We ran r2SCAN meta-GGA on Mg5Ag9 in Cm and found that its theoretical density is 7.31 g/cc, its ΔE vs. competing phases is 20 meV per atom, its atomisation energy per atom is 2.60 eV atom⁻¹ and its density of states at the Fermi level is 0.27 per eV per atom.
When P on the Cr site in orthorhombic chromic anhydride in Ama2, #40 is calculated with r²SCAN+rVV10, against HSE06's band edges, the ionisation energy of the defect's deepest level with respect to the closer band edge is 1.23 eV, the depth of the donor charge transition level from the CBM is 2.18 eV and the classical energy barrier to non-radiative capture at the defect is 0.80 eV.
When Ir2Ga2Al in Immm is calculated with r2SCAN meta-GGA, the theoretical density is 13.06 g/cc, the atomisation energy per atom is 5.30 eV atom⁻¹ and the density of states at the Fermi level is 0.197 per eV per atom.
We ran r2SCAN meta-GGA on BCN in Cc and found that its computed bandgap is 1.47 eV.
When K3TaSe4 in Pmn21 is calculated with a learned potential, on slabs that it relaxed and DFT didn't, the mean surface energy γ of the equilibrium morphology (slabs relaxed by ML force field, not by DFT) is 0.20 J m⁻², the fractional contribution of the dominant facet family to the Wulff surface area, using MLFF-relaxed rather than DFT-relaxed slabs is 64 %, the flatness of the Wulff polyhedron based on surface slabs relaxed only with a machine-learned force field is 1.04, the equilibrium crystal shape (ECS) elongation from MLFF-relaxed slabs without DFT relaxation is 1.58 and the Wulff shape sphericity (MLIP-relaxed slabs, no DFT relaxation) is 0.85.
We ran DD-RSH-CAM with spin-orbit coupling on tetragonal C4 Ge1 Si3 in I-42m, #121 and found that its computed bandgap difference (lowest direct − fundamental, DD-RSH-CAM) is 0.04 eV.
When hexagonal Co3 Nb1 in P6_3/mmc, #194 is calculated with r2SCAN meta-GGA, the theoretical density is 9.28 g/cc, the ΔE vs. competing phases is 40 meV per atom, the atomisation energy per atom is 5.18 eV atom⁻¹ and the density of states at the Fermi level is 0.63 per eV per atom.
When monoclinic Ba1 Co1 S2 in P2_1/m, #11 is calculated with r2SCAN meta-GGA, the V/N is 23.1 Å³/atom. As measured, Ba1 Co1 S2 (Cmme) has a volume of 23.35 Å³/atom (diffraction).
When tetragonal As2 Ga1 In1 in P-42c, #112 is calculated with HSE06 hybrid DFT, the computed bandgap is 0.70 eV. When Ga0.5In0.5As (alloy, F-43m) is measured, the band gap is 0.75 eV.
We ran r2SCAN meta-GGA on rhombohedral Be1 Bi1 H1 Sr1 in R-3m, #166 and found that its total magnetic moment per atom is 0.00 μ_B/atom.
We ran band alignment in G0W0 (on r²SCAN's bands) on the (100) face of tetragonal Al1 As1 Ge1 O6 in P4_2nm, #102 and found that its G₀W₀ ionisation potential (IP) is 10.18 eV and its one-shot GW electron affinity at the most stable facet is 5.33 eV.
We ran r2SCAN meta-GGA on ThSiC2 in P21/c and found that its theoretical density is 8.11 g/cc, its ΔE vs. competing phases is 118 meV per atom and its atomisation energy per atom is 6.75 eV atom⁻¹.
When orthorhombic Ir2 Mo1 Re1 in Cmcm, #63 is calculated with r2SCAN meta-GGA, the computed bandgap is 0.00 eV.
When the (110) face of tetragonal Rh1 Sn2 in I4/mcm, #140 is calculated with r2SCAN meta-GGA, the work function φ is 4.40 eV.
We ran r2SCAN meta-GGA on the (100) face of tetragonal Al2 Fe1 Ru3 Ta2 in P-4m2, #115 (NM calculation) (remark: may be polar) and found that its specific surface energy is 2.99 J m⁻².
We ran r2SCAN meta-GGA on trigonal Al7 Cu1 Zr4 in P-3m1, #164 and found that its modulus of rigidity is 94 GPa and its Young's modulus is 224 GPa.
When cubic silver orthomolybdate is calculated with r2SCAN meta-GGA, the ΔHf is -1.31 eV atom⁻¹. Experiment gives it a formation enthalpy of -840.6 kJ/mol (298.15 K).
We ran r2SCAN meta-GGA on scheelite-type lead molybdenum oxide and found that its bulk modulus is 76 GPa. Experiment gives it a bulk modulus of 64 GPa (scheelite, 298 K, isothermal, K' fixed at 4, high-pressure X-ray diffraction).
When trigonal Cu5 S18 Sc9 Tl4 in P31m, #157 is calculated with r²SCAN+rVV10, the theoretical density is 4.53 g/cc, the ΔE vs. competing phases is 48 meV per atom and the atomisation energy per atom is 4.93 eV atom⁻¹.
When monoclinic Ga1 Ir4 Ta3 in P2/m, #10 is calculated with r2SCAN meta-GGA, the computed bandgap is 0.00 eV.
We ran r²SCAN+rVV10 on cubic B31 Ge1 P32 in P-43m, #215 and found that its bulk modulus is 168 GPa.
When orthorhombic Ba4 Cr1 S8 Ti1 in Pmc2_1, #26 is calculated with HSE06 hybrid DFT, the computed bandgap is 1.90 eV.
When the (100) surface of Ca2Cu3TaO6 in C2/m is calculated with r2SCAN meta-GGA, the specific surface energy is 0.77 J m⁻².
We ran r2SCAN meta-GGA on hexagonal C2 Hf1 In2 Mo2 in P6_3/mmc, #194 and found that its ΔHf is -0.36 eV atom⁻¹.
When Ag24Cd7O32 in I23 is calculated with r2SCAN meta-GGA, the V/N is 13.4 Å³/atom.
When tetragonal Pr1 Ru2 Si2 in I4/mmm, #139 is calculated with r2SCAN meta-GGA, the ΔHf is -0.93 eV atom⁻¹.
When trigonal Hf4 Hg3 N2 Tl1 in P-3m1, #164 is calculated with r2SCAN meta-GGA, the theoretical density is 14.42 g/cc, the atomisation energy per atom is 4.66 eV atom⁻¹ and the density of states at the Fermi level is 0.30 per eV per atom.
When Zr2VW2ReO16 in P1 is calculated with G₀W₀@r²SCAN (with r²SCAN's spin-orbit coupling added), the smallest direct bandgap in single-shot GW (G₀W₀) with spin–orbit effects is 4.06 eV and the computed G₀W₀+SOC gap difference Eg(direct) − Eg(fundamental) is 0.03 eV.
We ran r2SCAN meta-GGA on rhombohedral Ga2 Ge1 Li2 Ni2 in R3m, #160 and found that its total magnetic moment per atom is 0.00 μ_B/atom.
When TbPO4 in P21/c is calculated with HSE06 hybrid DFT (remark: 4f levels left out), the computed lowest direct bandgap is 7.84 eV.
We ran r2SCAN meta-GGA on orthorhombic Cu4 Ni1 Zn1 in Cmmm, #65 and found that its ΔHf is -0.06 eV atom⁻¹.
When the (0001) surface of K5PS in P63/mmc is calculated with r²SCAN+rVV10, the specific surface energy is 0.26 J m⁻².